We ran r2SCAN on B1 ZrN (+0.75% biaxial strain in the (001) plane) and found that its volume is 12 Å³/atom. In the lab, unstrained ZrN (Fm-3m) shows a volume of 11.99 Å³/atom (diffraction).

We ran PBE on Sc4GeAlC2 [No. 187] (-3% uniaxial strain along [0001]) and found that its volume is 17 Å³/atom.

When ZnSbBiO [P4/nmm] (at 3 GPa) is calculated with optB88-vdW, the volume is 20 Å³/atom.

We ran PBEsol on In3Cu5O4 [No. 8] (at 3 GPa) and found that its volume is 15 Å³/atom.

When LiOsCa2O6 [No. 225] is calculated with WC, the volume is 11 Å³/atom.

When InNbS4 [No. 187] (+3% uniaxial strain along [11-20]) is calculated with optB88-vdW, the volume is 22 Å³/atom.

We ran MACE-MPA-0 (machine-learned potential) on MnFeTe2 [No. 164] (+1% biaxial strain in the (0001) plane) and found that its volume is 21 Å³/atom.

We ran PBEsol on Al2TaPO8 [No. 3] and found that its volume is 9 Å³/atom.

When TiPtCuAl3 [No. 38] (at 3 GPa) is calculated with EAM (force field) (remark: doubtful: it relaxed to a cell whose proportions differ from the given one's by over 8%), the volume is 15 Å³/atom.

When defect chalcopyrite HgGa2Se4 [No. 82] (+2% biaxial strain in the (001) plane) is calculated with PET-MAD-S 1.6 (machine-learned potential), the volume is 27 Å³/atom.

When L10 NiFe [P4/mmm] (+1% biaxial strain in the (001) plane) is calculated with PBE, the volume is 11 Å³/atom. As measured, unstrained NiFe (P4/mmm) has a volume of 11.49 Å³/atom (diffraction).

We ran PET-MAD-S 1.6 (machine-learned potential) on BaWO4 [I41/a] (at 6 GPa) and found that its volume is 15 Å³/atom.

We ran PBEsol on ordered Ga0.5Al0.5As0.5Sb0.5 [No. 156] (+2% biaxial strain in the (0001) plane) and found that its volume is 27 Å³/atom.

When rock-salt GaN [Fm-3m] is calculated with MS2, the volume is 9 Å³/atom. In the lab, GaN (P63mc) shows a volume of 11.52 Å³/atom (diffraction).

We ran PET-MAD-S 1.6 (machine-learned potential) on InCu3O2 [No. 3] (+2.4% biaxial strain in the (001) plane) and found that its volume is 15 Å³/atom.

We ran PBE+D3 on chalcopyrite CuInS2 and found that its volume is 21 Å³/atom. In the lab, CuInS2 (I-42d) shows a volume of 21.22 Å³/atom (diffraction).